First-principles data

formula; space group; functional; result; measured
NiAs-type PtSn; P63/mmc; B3LYP; "unit-cell parameter a 4.201 Å; c-axis length 5.569 Å"; a = 4.11, c = 5.44 Å (NiAs type (B8))
CdCl2-type CoCl2; -; r2SCANh; calculated E_g (direct) 3.47 eV; optical gap = 3.35 eV (single crystal, charge-transfer absorption edge)
AlO(OH); Pmn21; revTPSS; "shear modulus of a randomly oriented polycrystal 134 GPa; tensile modulus (isotropic) 317 GPa; polycrystalline Poisson's ratio ν 0.181; C11 409 GPa; C12 71.8 GPa; C13 101 GPa"; shear modulus = 145.2 GPa (single crystal, Brillouin scattering)
C15 YIr2; Fd-3m; vdW-DF2; mean atomic volume 20 Å³ per atom; volume = 17.75 Å³/atom (diffraction)